Ba3ZnSi2 (space group P21/c) | HSE06 hybrid DFT | magnetic moment 0.00 μB/atom
LiIrPt3Zn3 (space group R-3m), (10-11) face | r2SCAN meta-GGA | surface energy 1.70 J/m2
TiGeSe3 (space group Fddd), (011) face | r2SCAN+rVV10 | surface energy 0.35 J/m2
LaLuS3 (space group Pnma) | r2SCAN+rVV10 | bulk modulus 76 GPa
Fe2GaB2 (space group I41/amd) | r2SCAN meta-GGA | density 7.38 g/cm³ | cohesive energy 5.05 eV/atom | states at Fermi level 0.21 per eV per atom
ScNbGe (space group P4/nmm) | r2SCAN meta-GGA | magnetic moment 0.21 μB/atom
CsTh2I5 (space group Pbcm) | r2SCAN+rVV10 (remark: with spin-orbit coupling) | energy above competing phases 62 meV/atom
Sc4Ta2C5 (space group P2/m) | r2SCAN meta-GGA | volume 13.1 Å³/atom
chalcopyrite BeSiN2 | r2SCAN meta-GGA | volume 8.3 Å³/atom [observed: BeSiN2 (Pna21): volume = 8.36 Å³/atom (diffraction)]
Nb4VS4 (space group I4/m), (100) face | r2SCAN meta-GGA | surface energy 0.87 J/m2
Nb4SiSb4 (space group I4/m) | DFT-LDA | magnetic moment 0.00 μB/atom
Fe3AlTe2 (space group P63/mmc) | r2SCAN meta-GGA (remark: the magnetic order is undecided) | magnetic moment 1.23 μB/atom
CdBeTe2 (space group Pca21), Sb substituting for Te | the study of a defect (r2SCAN+rVV10, against HSE06's band edges, with one trapped carrier's self-interaction removed) | defect's formation energy in mid-gap, under the growth that favours it 0.19 eV
PaS2I (space group Cmcm) | r2SCAN+rVV10 | shear modulus 21 GPa | Young's modulus 53 GPa
KNa2BiO4 (space group P2/c) | r2SCAN+rVV10 | density 5.01 g/cm³ | energy above competing phases 46 meV/atom | cohesive energy 3.64 eV/atom
Na4Mn11O24 (space group P1) | r2SCAN+U | shear modulus 48 GPa | Young's modulus 118 GPa
Rb2CdSnS4 (space group C2/c), (11-1) surface | r2SCAN meta-GGA | surface energy 0.30 J/m2
Na8Au2Te5Cl30 (space group P-1) | r2SCAN+rVV10 | formation energy -1.20 eV/atom
BaLaAlSnO6 (space group F-43m) | a calculation of effective masses (r2SCAN on HSE06's structure, without spin-orbit coupling) | holes' least distance to the next band, among the states near their edge 0.00 eV | hole mass in the lightest direction 1.78 mₑ | hole mass in the heaviest direction 1.78 mₑ | distance from the holes' edge to the other spin's 0.00 eV | holes' distance to the next band at their edge 0.00 eV
LuY9Co8Al6 (space group Pm) | r2SCAN meta-GGA | calculated band gap 0.00 eV
HfTiO4 (space group P21/c), (21-1) face | r2SCAN meta-GGA | adsorption energy of NH3 on a metal or metalloid ion -1.28 eV
NiPd2Pt2 (space group I4/mmm) | r2SCAN meta-GGA | formation energy -0.10 eV/atom
BaLa3Ga4 (space group Pmmm) | r2SCAN+rVV10 | magnetic moment 0.06 μB/atom
Hf6PdZn (space group Pm-3) | r2SCAN+rVV10 | bulk modulus 122 GPa